CO2 [Pa-3], -1.5% uniaxial strain along [110] | DSH | theoretical bandgap energy 12.28 eV
HfMgPd2 [Fm-3m] | HSE06 | bulk modulus K 135 GPa
CeLi3Sb2 [P-3m1], +2.4% shear strain between [11-20] and [1-100] | WC | net magnetization 0.16 μB per atom
Ag3Cs2FrSb2 [R-3m] | PBEsol | Debye temperature (elastic) 111.7 K
Ge12PbSn3 [P3m1] | PBEsol | volume per atom 26.0 Å^3/atom
Ni2PdRhSn2 [P4mm] | PET-OMat-S (machine-learned potential) | bulk modulus K 144 GPa
Al3GaInSb7Y2 [Cm] | LAK (remark: doubtful: it includes the strain energy of another functional's geometry) | formation enthalpy -0.31 eV/atom
CaN5Zr4 [I4/m] | r2SCAN+rVV10 | formation enthalpy -1.94 eV/atom
gamma-SeO2 [Pmc21], +1.8% shear strain between [001] and [100] | r2SCAN+D3(BJ) | direction-averaged hole mass mh (harmonic mean) 2.713 mₑ | energy difference ΔE with respect to the unstrained lattice 0.184 meV per atom | σ_shear 0.199 GPa
Ag5Pt5Sn2 [Pmmm] | LDA | DOS within ~0.4 eV of EF 0.463 states/eV per atom
MoTaV [Imma] | r2SCAN+SOC | DOS within ~0.2 eV of EF 0.458 states/eV per atom
AlH6LiTl2 [Fm-3m] | DSH | strong-absorption onset (α = 10 μm⁻¹) 4.088 eV | power reflection coefficient at 589 nm 19.16 % | refractive index n (λ = 589 nm) 2.557 | k at 589 nm 0.000 | refractive index n (λ = 193 nm) 2.200 | k at 193 nm 3.032
Na4P2Zn [R-3m] | r2SCAN | direction-averaged hole mass mh (harmonic mean) 0.913 mₑ
Cu2LuTe4Y [P2/m] | r2SCAN | volume per atom 27.8 Å^3/atom
MoSe8Ti2Zr [C2/m] | HISS | net magnetization 0.18 μB per atom
PuGa2 [P6/mmm] | PBEsol | lattice parameter a 4.512 Å | unit cell dimension c 3.259 Å | volumetric mass density 11.09 g/cm^3 | ⟨dNN⟩ 2.761 Å | shortest Ga–neighbor distance in the first coordination shell 2.605 Å | longest Ga bond length in the first coordination shell 2.605 Å [observed: a = 4.248, c = 4.12 Å, density = 9.77 g/cm³ (AlB2 type, X-ray)]
Sn3Ta2Te10 [P-3m1] | HSE06+D3(BJ) | DOS within ~0.4 eV of EF 0.354 states/eV per atom
F6GeLi2 [P321] | HSE06 | theoretical Eg (direct) 9.095 eV
Ag2Ga2Pr [I4/mmm] | PET-OMat-S (machine-learned potential) | elastic stiffness c44 32.30 GPa | Poisson's ratio (Voigt–Reuss–Hill average) 0.362 | longitudinal sound velocity vl (polycrystalline) 3.649 km s⁻¹ | isotropic aggregate VS 1.696 km s⁻¹ | Debye temperature (elastic) 205.9 K
Se2Ti [R-3m], at 4 GPa | r2SCAN+D3(BJ) | lattice parameter a 3.467 Å | unit cell dimension c 18.78 Å | volumetric mass density 5.243 g/cm^3 | ⟨dNN⟩ 2.518 Å | smallest separation between any titanium atom and another atom 2.518 Å [observed: Se2Ti (hexagonal, P-3m1) at ambient pressure: density = 5.26 g/cm³]
C14 Cr2Ti [P63/mmc], -2.25% biaxial strain in the (10-10) plane | PBEsol | DOS within ~0.4 eV of EF 0.736 states/eV per atom | energy difference ΔE with respect to the unstrained lattice 14.90 meV per atom | mean biaxial stress (tension positive) -8.476 GPa
C2Cl4N3P [Cmcm], at 1.5 GPa | HSE06+D3 | lattice parameter a 6.878 Å | b 12.61 Å | unit cell dimension c 8.414 Å | volumetric mass density 2.173 g/cm^3 | ⟨dNN⟩ 1.549 Å | shortest P–neighbor distance in the first coordination shell 1.607 Å
CoCr8 [I4/mmm] | MS0 | theoretical bandgap energy 0.00 eV
AuPdTi [I4mm], -2% uniaxial strain along [110] | SevenNet-l3i5 (machine-learned potential) | energy difference ΔE with respect to the unstrained lattice 3.180 meV per atom | σ (uniaxial, tension positive) -3.167 GPa